Simulation summary

[PET-MAD-S 1.6 (machine-learned potential)] orthorhombic InAg2Ba2 [#71]: cell volume per atom = 32 Å³/atom
[PBEsol+SOC] FeCo2Pt2Pd3 [I4mm], 1 + 1 superlattice: net magnetic moment μ = 1.0 μB/atom
[r2SCAN] tetragonal PbSnCo2Mn2Zr2 [#115], 1 + 1 superlattice (remark: not the ground state; doubtful: the cells may be in different spin or electronic states, so their differences needn't come from the stated change): cell volume per atom = 17 Å³/atom
[r2SCAN] orthorhombic YGe3 [#63]: mean density of states in a window of roughly ±0.4 eV centred on EF = 0.300 states/eV per atom
[PET-OMat-S (machine-learned potential)] Cd5Y [Cmmm]: cell volume per atom = 24 Å³/atom
[mBJ] tetragonal V2BiInO8 [#82], 1 + 1 superlattice: CBM effective mass = 1.97 m₀
[PBEsol] CdZnS2 [R3m]: cell volume per atom = 22 Å³/atom
[r2SCAN] Ti3Al [P63/mmc]: cell volume per atom = 17 Å³/atom [lab value: volume 16.72 Å³/atom (300 K, diffraction)]
[r2SCAN] cubic Al2PtIr [#225], 1 + 1 superlattice: E_f = -1.0 eV/atom
[r2SCAN] orthorhombic Pt2NiCo [#47], 1 + 1 superlattice: mean density of states in a window of roughly ±0.4 eV centred on EF = 0.944 states/eV per atom, DOS spin polarization near EF = -60.36 %, maximum local spin moment = 2.156 Bohr magnetons
[PET-OMAD-S (machine-learned potential)] orthorhombic copper germanium sulphide (Cu2GeS3) [#44]: E_f = -0.4 eV/atom [lab value: Cu2GeS3 (Cc): formation enthalpy -214 kJ/mol (by electromotive force measurements)]
[MACE-MPA-0 (machine-learned potential)] cubic GaCoMnMo [#216]: E_f = -0.1 eV/atom
[r²SCAN+D4] Po2Bi2S, nanosheet, two layers, parallel, Po over Po: valence band maximum below the vacuum level = 5.0 eV
[PBEsol] rhombohedral Al3Ni2CoPtRu [#160], 2 + 2 superlattice: E_f = -0.5 eV/atom
[r2SCAN] Zr4C3S [Cmmm]: theoretical VBM–CBM gap = 0.0 eV
[PBEsol] cubic boron monophosphide: CBM effective mass = 0.31 m₀ [lab value: electron mass 0.67 m_e (zincblende, 300 K)]